Computed values

Q: What does MACE-MPA-0 (machine-learned potential) give for TbNaTe$_{2}$ [R$\bar{3}$m, no. 166]?
A: The Voigt–Reuss–Hill shear modulus is 17.83 GPa, the VRH Young's modulus is 43.82 GPa, the stiffness matrix element C11 is 60.73 GPa, the stiffness matrix element C12 is 15.11 GPa, the stiffness matrix element C13 is 13.67 GPa and the stiffness matrix element C33 is 40.49 GPa.

Q: What does PBEsol give for wurtzite copper(I) hydride?
A: The unit-cell parameter a is 2.826 Å, the c-axis length is 4.508 Å, the density ρ is 6.878 g/cm³, the avg. NN distance r$_{NN}$ is 1.717 Å, the min. Cu–1NN distance is 1.717 Å and the longest Cu–neighbour distance in the first coordination sphere is 1.720 Å.
In experiments on it, a = 2.89, c = 4.61 Å (wurtzite, X-ray and neutron diffraction) and the density is 6.39 g/cm³ (wurtzite).

Task: estimate the PET-OMat-S (machine-learned potential) result for Al$_{3}$Mn$_{4}$ [I4/mmm, no. 139].
Answer: volume per atom 12.0 A^3/atom

Task: estimate the PET-OMAD-S (machine-learned potential) result for LuIrAl [P-62m].
Answer: lowest zone-center optical phonon frequency (negative if imaginary) 75.05 cm^-1

Q: What does revTPSS give for VTa$_{2}$WC$_{3}$ [R3m, no. 160] (remark: doubtful: it includes the strain energy of another functional's geometry)?
A: The E$_{f}$ is -0.49 eV/atom.

Q: What does LDA give for La2TiZnAs2O2 [P-4m2] (-1.5% uniaxial strain along [100])?
A: The computed band gap is 0.00 eV.

Task: estimate the LAK result for VTi$_{2}$Si$_{3}$ [Amm2, no. 38] (ε$_{biax}$ = +0.5% in the (010) plane).
Answer: DOS within ~0.2 eV of E$_{F}$ 0.505 states/eV per atom

Task: estimate the r2SCAN result for Cu$_{2}$BaO$_{2}$ [I4$_{1}$/amd, no. 141].
Answer: E$_{f}$ -1.52 eV/atom

Task: estimate the HSE06 result for chalcopyrite copper gallium telluride (ε = +3% along [100], all other strain components zero).
Answer: computed direct band gap 1.179 eV, hole eff. mass (directional harmonic avg.) 0.206 m₀, strain energy E$_{s}$ 5.652 meV/atom and uniaxial normal stress (compression negative) 2.139 GPa
In experiments on CuGaTe2 (I-42d), the hole mass is 0.65 m_e (powder, doped, 300 K, density-of-states mass from measured Seebeck and Hall data). In experiments on unstrained CuGaTe2 (chalcopyrite, I-42d), the band gap is 1.24 eV (direct).

Task: estimate the r²SCAN+D3(BJ) result for TiHf$_{3}$Se$_{5}$Te$_{3}$ [P3m1, no. 156].
Answer: volume per atom 26.2 A^3/atom

Task: estimate the BEEF-vdW result for Ga$_{2}$InSe$_{4}$ [P$\bar{4}$2m, no. 111].
Answer: E$_{f}$ -0.49 eV/atom

Q: What does CHGNet 0.3.0 (machine-learned potential) give for Ga$_{2}$Ti [Cmmm, no. 65] (under uniaxial strain of -1.2% in the [010] direction)?
A: The volume per atom is 15.9 A^3/atom.